{"formula": "As3Ga5P2", "sg": "R3m, no. 160", "xc": "DFT (PBEsol)", "hole effective mass mh* harmonically averaged over directions [m_e]": 0.130}
{"formula": "Cu2AuIn", "sg": "F-43m", "case": "at 12 GPa", "xc": "r2SCAN+D3(BJ)", "volume [A^3/atom]": 14.3}
{"formula": "CsRb5Au2Ge8", "sg": "Pmm2", "case": "-2.4% biaxial strain in the (001) plane", "xc": "PBE0@PBE", "remark": "doubtful: the step to a band edge, which was taken from another method's bands, may not hold here", "calculated minimum vertical band gap [eV]": 2.097}
{"formula": "tungsten dioxide (WO2)", "sg": "P6_3/mmc, no. 194", "xc": "PBE+D3(BJ)", "hole effective mass mh* harmonically averaged over directions [m_e]": 0.458, "G_Hill [GPa]": 61.27, "Hill Young's modulus EH [GPa]": 154.9, "second-order elastic constant C11 [GPa]": 526.2, "second-order elastic constant C12 [GPa]": 174.2}
{"formula": "niobium mononitride (NbN)", "sg": "I4_1md, no. 109", "xc": "DFT (PBEsol)", "incompressibility [GPa]": 339, "experiment": "NbN (hexagonal epsilon-NbN, P63/mmc): bulk modulus = 373.3 GPa (ceramic, 300 K, ultrasonic interferometry)"}
{"formula": "Ga5ScN6 (gallium scandium nitride)", "sg": "R3, no. 146", "case": "on the lattice of Ga5AlN6", "xc": "r2SCAN meta-GGA", "calculated band gap [eV]": 3.10}
{"formula": "L12 Ag3In", "xc": "r2SCAN meta-GGA", "incompressibility [GPa]": 92}
{"formula": "Cd5SSe4", "sg": "I-4m2, no. 119", "xc": "DFT (PBEsol)", "CBM effective mass [m_e]": 0.06}
{"formula": "calcite-type sodium nitrate", "case": "+2.4% biaxial strain in the (0001) plane, other dimensions held", "xc": "DFT (PBEsol)", "total (electronic + ionic) dielectric constant": 5.7, "experiment": "unstrained NaNO3 (R-3c): static permittivity = 5.2 (293 K)"}
{"formula": "RuSi2 (ruthenium silicide)", "sg": "Fm-3m, no. 225", "xc": "AM05+SOC", "density of electronic states g(E) within roughly 0.2 eV on either side of the Fermi level [states/eV per atom]": 0.724, "average vF [10⁵ m/s]": 5.701}
{"formula": "Ba2ZrTiO6 (barium zirconium titanium oxide)", "sg": "Fm-3m, no. 225", "case": "-1.6% biaxial strain in the (110) plane", "xc": "DFT (PBE)", "volume [A^3/atom]": 13.9}
{"formula": "SrCaHfMnO6", "sg": "Pmmm", "xc": "DFT (PBE)", "remark": "doubtful: it includes the strain energy of another functional's geometry", "ΔEf [eV per atom]": -2.93}